Simulation summary

Within rev-vdW-DF2, calcite-type VBO3 is found to have a formation energy of -2.5 eV per atom. EuCdGeSe4 [Ama2] was studied in optB86b-vdW (remark: in its own antiferromagnetic order), where its magnetic moment equals 0.0 μB per atom. WTe2 [Pmn21] was studied in DFT (LDA) (remark: without LO-TO splitting), where its highest zone-center phonon equals 239 cm⁻¹. chalcopyrite AgGaTe2 was studied in vdW-DF3-opt2, where its lattice constant a equals 6.355 Å and its lattice constant c equals 12.176 Å. In experiments on AgGaTe2 (I-42d), a = 6.301, c = 11.96 Å (chalcopyrite, 298 K). hexagonal CuS was studied in SCAN, where its volume equals 17 Å³ per atom. In experiments on it, the volume is 17.04 Å³/atom (diffraction). chalcopyrite MnGeAs2 was studied in AM05, where its spin moment of Mn equals 3.60 μB. Within optB88-vdW, chalcostibite CuSbS2 [Pnma] is found to have a calculated band gap of 0.8 eV. In the lab, it shows an optical gap of 1.5 eV (surface oxidised to antimony oxide, optical measurements). Y3Ga5O12 [Ia-3d] was studied in revPBE, where its lattice constant a equals 12.495 Å. Experimentally, it has a = 12.27 Å (garnet). Cs2HgSe2 [Pbam] was studied in BEEF-vdW, where its lattice constant a equals 8.553 Å, its lattice constant b equals 10.722 Å and its lattice constant c equals 4.924 Å. As measured, it has a = 8.185, b = 10.33, c = 4.711 Å (single crystal, 100 K, single-crystal X-ray diffraction, on the paper's own axes). Rb3Ta2AsS11 [Cc] was studied in revTPSS, where its lattice constant a equals 14.586 Å, its lattice constant b equals 13.273 Å, its lattice constant c equals 9.761 Å and its cell angle β equals 97.82 degrees. Within r²SCAN0, tetragonal rutile SnO2 (remark: of the electrons alone, at long wavelengths) is found to have a refractive index of 1.91 and a birefringence of 0.0905. Measurements on SnO2 (P42/mnm) find a refractive index of 2 (mean index) and a size of the birefringence of 0.0973 (cassiterite, at 578 nm, 289 K). Within r²SCAN+rVV10, L12 Mn3Ir [Pm-3m] is found to have a cohesive energy of 4.86 eV per atom. chalcopyrite ZnGeAs2 [I-42d] was studied in revPBE+D3, where its volume equals 22 Å³ per atom. When ZnGeAs2 (I-42d) is measured, the volume is 22.40 Å³/atom (diffraction). diamond cubic Si [Fd-3m] was studied in PET-OMat, harmonic, on a structure that the potential relaxed and DFT didn't, where its TO phonon at Γ equals 506 cm⁻¹ and its LO phonon at Γ equals 506 cm⁻¹. Experiment gives it a zone-centre TO phonon of 508 cm⁻¹ (diamond, 300 K, Raman) and a zone-centre LO phonon of 15.5 THz, or 517 cm⁻¹ (degenerate LO and TO at zone centre). dioptase (CuSiO3·H2O) was studied in LAK, where its lattice constant a equals 14.653 Å and its lattice constant c equals 7.806 Å. Experimentally, CuSiO3·H2O (R-3) has a = 14.61, c = 7.8 Å (dioptase (phenacite type), 298 K, X-ray diffraction). Pr2Te4O11 [C2/c] (at the r2SCAN geometry) was studied in G₀W₀@HSE06 (remark: 4f levels left out), where its calculated least direct gap equals 5.92 eV. Within vdW-DF2, rutile MgF2 (remark: without LO-TO splitting) is found to have a highest zone-center phonon of 495 cm⁻¹. When it is measured, the highest zone-centre phonon is 511.2 cm⁻¹ (rutile, single crystal, 300 K, Raman spectroscopy). Within vdW-DF-cx, rock-salt NbC (remark: the same as its TO mode, since it is a metal in this method) is found to have a LO phonon at Γ of 539 cm⁻¹. C15 NdIr2 was studied in vdW-DF3-opt2, where its lattice constant a equals 7.640 Å. In experiments on NdIr2 (Fd-3m), a = 7.605 Å (C15 Cu2Mg type). Within HSE06+D3, Cr2N [P-31m] is found to have a spin moment of Cr of 2.50 μB. CaAl4O7 [C2/c] was studied in DFT (PBEsol), where its volume equals 12 Å³ per atom. Experiment gives it a volume of 12.40 Å³/atom (diffraction). delafossite AgInO2 was studied in r²SCAN+rVV10, where its lattice constant a equals 3.267 Å and its lattice constant c equals 18.920 Å. Measurements on it find a = 3.276, c = 18.875 Å (3-layer polytype, powder X-ray diffraction). LaTe3 [Cmcm] was studied in rVV10, where its volume equals 34 Å³ per atom. alpha-KLuW2O8 was studied in PBE+U (remark: without LO-TO splitting), where its highest zone-center phonon equals 903 cm⁻¹. half-Heusler HfCoSb [F-43m] was studied in DFT (LDA), where its volume equals 17 Å³ per atom. Within HSEsol, antiferroelectric KCN is found to have an isotropic shear modulus of 6.17 GPa, an isotropic Young's modulus of 16.5 GPa and an isotropic Poisson's ratio of 0.341. Within DFT (r2SCAN), La2S3 [Pnma] is found to have a formation energy of -2.5 eV per atom. Experimentally, it has a formation enthalpy of -1184 kJ/mol. FeB-type MnB [Pnma] was studied in revPBE, where its spin moment of Mn equals 1.88 μB. Within BEEF-vdW, wolframite InTaO4 [P2/c] is found to have a lattice constant a of 4.892 Å, a lattice constant b of 5.893 Å, a lattice constant c of 5.231 Å and a cell angle β of 91.35 degrees. In the lab, it shows a = 4.829, b = 5.779, c = 5.159 Å (powder XRD, on the paper's own axes). NaCl was studied in r²SCAN+D3, where its elastic constant C33 equals 66.6 GPa, its elastic constant C44 equals 13.9 GPa and its elastic constant C66 equals 13.9 GPa. Measurements on NaCl (Fm-3m) find a C44 of 12.6 GPa (rock-salt, single crystal, 293 K) and a C66 of 12.8 GPa (single crystal). Eu3Fe5O12 garnet was studied in r²SCAN+U, where its isotropic shear modulus equals 72.9 GPa, its isotropic Young's modulus equals 189 GPa, its isotropic Poisson's ratio equals 0.294, its elastic constant C11 equals 257 GPa, its elastic constant C12 equals 101 GPa and its elastic constant C13 equals 101 GPa. In experiments on it, the shear modulus is 74.5 GPa (garnet, 298 K, Hill average of single-crystal stiffnesses), the Young's modulus is 192.6 GPa (garnet, 298 K, Hill average of single-crystal stiffnesses), the Poisson's ratio is 0.293 (garnet, 298 K, Hill average of single-crystal stiffnesses), the C11 is 251 GPa (ultrasonic velocities) and the C12 is 107 GPa (garnet, single crystal, 300 K). Within rVV10, FeGe2 [I4/mcm] is found to have a volume of 15 Å³ per atom.